First-principles data

Within DD-RSH-CAM+SOC, KRbSrZn₂Se₄ [Cm] is found to have a calculated band gap of 3.3 eV.

Within optB86b-vdW, Fe5Al4Si [P4/mmm] (+1.5% biaxial strain in the (110) plane) is found to have a net moment of 0.2 μB per atom.

Sc₂SnAs [R3̄m] was studied in SevenNet-0 (machine-learned potential), where its bulk modulus equals 76 GPa.

Within LDA, gallium(II) sulfide [R3̄m] (remark: without LO-TO splitting) is found to have a top optical phonon of 368 cm⁻¹. Experimentally, GaS (3R rhombohedral R-3m) has a highest zone-centre phonon of 362 cm⁻¹ (film, Raman).

nine-layer rhombohedral barium ruthenate was studied in r2SCAN, where its lowest optical phonon at the zone centre (negative if imaginary) equals 70.20 cm⁻¹.

K2HfH6 [P-62m] (+0.5% biaxial strain in the (0001) plane) was studied in N12-SX, where its calculated smallest direct gap equals 5.349 eV.

Y₅InN₆ [P2/m] (under biaxial strain of +1.6% in the (010) plane) was studied in r2SCAN+D3(BJ), where its energy relative to the unstrained cell equals 8.199 meV/atom and its mean in-plane stress, positive in tension equals 5.660 GPa.

Within HSE06, Hg2BC2 [I4/mmm] is found to have a volume of 14 Å³ per atom.

Within HSE06, BeAg₂I₄ [I4̄2m] is found to have a lattice constant a of 6.596 Å, a lattice constant c of 11.68 Å, a density of 4.788 g/cm³ and a mean distance to the nearest neighbour of 2.543 Å.

Within r2SCANh, InGaN₂ [P3m1] is found to have a calculated band gap of 1.4 eV. In experiments on In0.5Ga0.5N (alloy, wurtzite, P63mc), the band gap is 1.75 eV (film, 295 K, optical absorption).

Ti₂Ru₂C₃ [C2/m] was studied in r2SCAN, where its energy of formation equals -0.4 eV per atom.

Zn₂ScAl₃O₈ [R3̄m] was studied in SG4 (remark: without LO-TO splitting), where its top optical phonon equals 708 cm⁻¹.

Within r2SCAN-L, WTaC₂ [Pmm2] is found to have an energy of formation of -0.2 eV per atom.

Mg4PtCuGe2 [P-6m2] was studied in HSE06, where its lowest optical phonon at the zone centre (negative if imaginary) equals 49.99 cm⁻¹.

Within HSE06, In₄Al₂PAs₅ [P3m1] is found to have a calculated smallest direct gap of 1.055 eV and a hole mass (harmonic mean over directions) of 0.184 m_e.

Si₅Sn [P3m1] was studied in optPBE-vdW, where its lowest optical phonon at the zone centre (negative if imaginary) equals 67.72 cm⁻¹.